We ran r2SCAN meta-GGA on face-centered cubic Ir (biaxially strained by -1.5% in the (001) plane) and found that its resistivity at 300 K is 4 μΩ cm. In experiments on unstrained Ir (fcc, Fm-3m), the resistivity is 5.1 μΩ cm (293 K).
When AlB2-type B$_{2}$Mg [P6/mmm, hexagonal] (uniaxial strain ε = +1.6% along [0001]) is calculated with DFT (PBE), the volume is 10 Å³ per atom. In the lab, unstrained B2Mg (P6/mmm) shows a volume of 9.68 Å³/atom (diffraction).
When OsS2 [P42/mnm] is calculated with r2SCAN meta-GGA, the volume is 17 Å³ per atom. When OsS2 (Pa-3) is measured, the volume is 14.79 Å³/atom (diffraction).
We ran BLYP on the Ag-Al compound AgAl [P3m1, trigonal] (remark: doubtful) and found that its density of states within about 0.2 eV of the Fermi level is 0.285 states/eV per atom and its mean Fermi velocity is 8.904 10⁵ m/s.
We ran r2SCAN meta-GGA on alpha-quartz O$_{2}$Si [P3$_{1}$21, trigonal] and found that its calculated smallest direct gap is 6.751 eV. In the lab, O2Si (P42/mnm) shows an optical gap of 8.75 eV (single crystal, 290 K, optical absorption threshold).
We ran GW (G0W0@PBE) on 2H-SnS2 [P-3m1] (-0.75% uniaxial strain along [1-100]) and found that its calculated smallest direct gap is 2.534 eV. Experiment gives unstrained SnS2 (CdI2 type, P-3m1) a smallest direct gap of 2.88 eV (single crystal, forbidden direct transitions, optical absorption).
When the scandium bismuth antimonide Sc$_{4}$Bi$_{3}$Sb [Pm$\bar{3}$m, cubic] is calculated with DFT (PBEsol), the bulk modulus is 66 GPa.
When BGaP$_{2}$ [R3m, rhombohedral] (+4.5% axial strain along [11$\bar{2}$0] at fixed cross-section) is calculated with PET-MAD-S 1.6 (machine-learned potential), the energy relative to the unstrained cell is 19.11 meV/atom and the uniaxial stress, positive in tension is 8.316 GPa.
We ran vdW-DF-C09 on rhombohedral N$_{3}$Na (initial structure: R$\bar{3}$m) and found that its calculated smallest direct gap is 4.185 eV.
When the Cr-W compound Cr$_{3}$W [Fm$\bar{3}$m, cubic] is calculated with PET-OMAD-S (machine-learned potential), the volume is 12 Å³ per atom.
We ran optB88-vdW on the thallium bismuth telluride TlBiTe$_{2}$ [R$\bar{3}$m, rhombohedral] and found that its volume is 37 Å³ per atom.
We ran PBE+D3(BJ) on beta-CdH$_{2}$O$_{2}$ and found that its elastic constant C13 is 22.61 GPa, its elastic constant C33 is 54.43 GPa, its elastic constant C44 is 17.52 GPa and its Poisson's ratio (Hill average) is 0.291.
When B2 GaRu is calculated with DFT (PBE), the bulk modulus is 204 GPa.
When AsSiW [P4/nmm, tetragonal] is calculated with r2SCAN meta-GGA, the volume is 15 Å³ per atom.
We ran r2SCAN meta-GGA on the sodium mercury selenide Na$_{2}$HgSe$_{2}$ [I4/mmm, tetragonal] (remark: doubtful) and found that its hole mass (harmonic mean over directions) is 0.967 m_e.
When fcc H$_{2}$Nb (uniaxial strain ε = -2.4% along [001]) is calculated with PET-OMat-S (machine-learned potential), the volume is 8 Å³ per atom. In experiments on unstrained H2Nb (Fm-3m), the volume is 7.92 Å³/atom (diffraction).
When CdSSeZn [R3m, rhombohedral] is calculated with MS2, the energy of formation is -0.7 eV per atom.
When the nickel hafnium sulfide Ni$_{3}$Hf$_{2}$S$_{2}$ [R$\bar{3}$m, rhombohedral] is calculated with RPBE (remark: doubtful: it includes the strain energy of another functional's geometry), the energy of formation is -0.4 eV per atom.
When the sodium mercury fluoride NaHgF$_{2}$ [R$\bar{3}$m, rhombohedral] is calculated with DFT (PBEsol) (remark: without LO-TO splitting), the top optical phonon is 400 cm⁻¹.
We ran RPBE on B2 RuTi [Pm$\bar{3}$m, cubic] and found that its density of states within about 0.4 eV of the Fermi level is 0.296 states/eV per atom.
We ran optB88-vdW on the Mo-Ta-W compound MoTaW$_{2}$ [P4mm, tetragonal] and found that its calculated band gap is 0.0 eV.
We ran DFT (PBEsol) on L12 Pt$_{3}$Y and found that its elastic constant C44 is 106.9 GPa, its Poisson's ratio (Hill average) is 0.309, its longitudinal speed of sound in a polycrystal is 4.328 km/s, its transverse speed of sound in a polycrystal is 2.277 km/s and its elastic Debye temperature is 296.4 K.
We ran DFT (PBEsol) on rock-salt BaSe [Fm-3m] (-1% biaxial strain in the (001) plane) and found that its calculated smallest direct gap is 1.968 eV. In experiments on unstrained BaSe (NaCl structure, Fm-3m), the smallest direct gap is 3.66 eV (2 K, at X).
When Ba2BeN2 [I4/mmm] is calculated with DFT (PBEsol) (remark: doubtful), the mean electron mass is 0.45 electron masses.